Simulation summary

DFT (r2SCAN) run on CsRuSe2 (space group C2/c), no spin finished: atomic volume = 31.9 Å^3/atom
DFT (r2SCAN) run on mullite-type Bi2Ga2Al2O9, (001) surface plane finished: surface formation energy = 0.92 J m⁻²
r2SCAN+rVV10 run on Ga2SbSe4 (space group No. 126) finished: a-axis lattice thermal conductivity at 300 K (r2SCAN, phonon BTE) = 1.88 W/(m K), component of the lattice thermal conductivity tensor along b at 300 K (DFT-r2SCAN, BTE) = 1.88 W/(m K), lattice thermal conductivity κL in the c direction at 300 K from the phonon BTE with the r2SCAN functional = 3.87 W/(m K), Λ at κ_cum/κL = 0.5 (r2SCAN phonon BTE, 300 K) = 61.6 nm, mean κ_lat at 300 K with no phonon–isotope scattering (r2SCAN phonon BTE) = 2.60 W/(m K), proportion of heat-carrying phonon scattering due to four-phonon interactions in an r2SCAN BTE calculation at 300 K = 6.6 %
DFT (r2SCAN) run on BaCu3Ga2 (space group Cmcm) finished: r2SCAN resistivity of a square wire of width 8 nm at 300 K, including any spin-orbit correction = 52.3 μΩ·cm, electron transport relaxation time τtr at 300 K (Drude model, r2SCAN, incl. any SOC correction) = 7.8 fs, r2SCAN Ziman electron-phonon resistivity at 77 K, SOC-corrected where applicable = 10.41 μΩ·cm, r²SCAN intraband plasma frequency with spin-orbit coupling correction, if any = 3.41 eV, (1/ρ)(dρ/dT) of the phonon-limited resistivity at 300 K in r2SCAN with any SOC correction = 0.349 % per K, maximum-to-minimum directional resistivity ratio = 2.11
r2SCAN+rVV10 run on Cu2ZnGeTe3Se (space group No. 8) finished: light transmittance τv of a layer of thickness 10 nm under daylight illumination = 53 %, −ε1/ε2 at 633 nm = 0.00, spectral reflectance at 633 nm = 28 %, difference in %R between polarizations (λ = 633 nm) = 1 points, avg. imaginary dielectric constant from band-to-band transitions (800–2500 nm) = 7.3, ⟨σ_abs⟩/V over the 700–1350 nm band for a small sphere in H₂O = 4.6 μm² per μm³
DFT (r2SCAN) run on Zr4SiC2 (space group No. 194) finished: crystal density = 5.92 g/cm³, energy relative to the most stable decomposition products = 179 meV per atom, atomization energy per atom = 6.86 eV/atom, total DOS at the Fermi energy = 0.43 per eV per atom
rev-vdW-DF2 run on AcIrI (space group No. 166) finished: crystal density = 8.93 g/cm³, energy relative to the most stable decomposition products = -26 meV per atom, total DOS at the Fermi energy = 0.30 per eV per atom
DFT (r2SCAN) run on Ti3GaC (space group Cmcm), spin-orbit: if heavy finished: r2SCAN resistivity of a square wire of width 8 nm at 300 K, including any spin-orbit correction = 21.4 μΩ·cm
optB86b-vdW run on CaPb2O2Cl2 (space group C2/m) finished: atomic volume = 22.6 Å^3/atom
DFT-PBEsol run on Sc2TiN2 (space group No. 71) finished: resistivity ρ at 300 K = 23.6 μΩ·cm
DFT (r2SCAN) run on Ge(SeO3)2 (space group No. 14) finished: shear modulus G = 29 GPa, E = 72 GPa
r2SCAN+rVV10 run on Tl3AsSe3 (space group No. 160) finished: magnetic moment per atom = 0.00 μB/atom
r2SCAN+rVV10 run on Mg2CdZn2Te5 (space group No. 5), temperature: 300 finished: lattice contribution to the thermal conductivity at 300 K, maximized over direction (Boltzmann equation, r2SCAN functional) = 6.20 W/(m K), mean κ_lat at 300 K with no phonon–isotope scattering (r2SCAN phonon BTE) = 6.09 W/(m K), proportion of heat-carrying phonon scattering due to four-phonon interactions in an r2SCAN BTE calculation at 300 K = 18.0 %, Λ at κ_cum/κL = 0.5 (r2SCAN phonon BTE, 300 K) = 220.2 nm, a-axis lattice thermal conductivity at 300 K (r2SCAN, phonon BTE) = 6.19 W/(m K), component of the lattice thermal conductivity tensor along b at 300 K (DFT-r2SCAN, BTE) = 5.76 W/(m K)
DFT (r2SCAN) run on BaNbS3 (space group Pm-3m), (210) surface finished: surface formation energy = 0.62 J m⁻²
DFT (r2SCAN) run on delta′-Ti2N finished: atomic volume = 12.6 Å^3/atom [observed: volume 12.58 Å³/atom (diffraction)]
DFT (r2SCAN) run on Fe2CoCu (space group I4/mmm), (112) surface finished: surface formation energy = 2.26 J m⁻²
the Boltzmann equation for a metal (on r2SCAN's electron-phonon coupling, with PBEsol's spin-orbit correction) run on TaReSi (space group No. 189) finished: electron MFP at 300 K (r²SCAN, incl. SOC correction if any) = 1.4 nm, r2SCAN electron-phonon resistivity at 300 K, SOC-corrected where applicable = 164.04 μΩ·cm, r2SCAN resistivity of a square wire of width 8 nm at 300 K, including any spin-orbit correction = 106.5 μΩ·cm, electron transport relaxation time τtr at 300 K (Drude model, r2SCAN, incl. any SOC correction) = 3.9 fs, r2SCAN electrical resistivity anisotropy ratio (max/min, including any SOC correction) = 2.54, electrical resistivity due to phonon scattering at 300 K in the direction of highest conductivity (r²SCAN plus any spin-orbit coupling correction) = 97.78 μΩ·cm
r2SCAN+U run on Gd3Cu4P4O2 (space group No. 139) (remark: the magnetic order is undecided) finished: magnetic moment per atom = 0.00 μB/atom
DFT (r2SCAN) run on LiMg3Ga3 (space group No. 12) finished: rms Fermi velocity = 8.63 10⁵ m/s, a-axis plasma energy ħω_p = 4.14 eV, ωp,b = 5.53 eV, ωp (E ∥ c) = 4.89 eV
phonons at Γ and the response to a field (r2SCAN+rVV10) run on InBr2 (space group No. 52) finished: zero-frequency dielectric constant ε(0) given to AMSET = 12.8, effective POP energy = 12 meV
r2SCAN with the coupling to phonons run on Sr2ZnAl (space group No. 38), spin-orbit: if heavy finished: γ (r2SCAN, with SOC correction if any) = 9.06 mJ/(mol K²)
the bands' velocities (r2SCAN, with PBEsol's spin-orbit correction) run on TiTe3 (space group P21/m) finished: r²SCAN intraband plasma frequency with spin-orbit coupling correction, if any = 3.04 eV
DFT (r2SCAN) run on brannerite-type ZnV2O6 (space group C2/m) finished: bulk modulus = 60 GPa [observed: bulk modulus 129 GPa (monoclinic ambient phase, 300 K, high-pressure synchrotron powder XRD)]
DFT (r2SCAN) run on Cu2GaBS4 (space group No. 121) finished: atomic volume = 16.2 Å^3/atom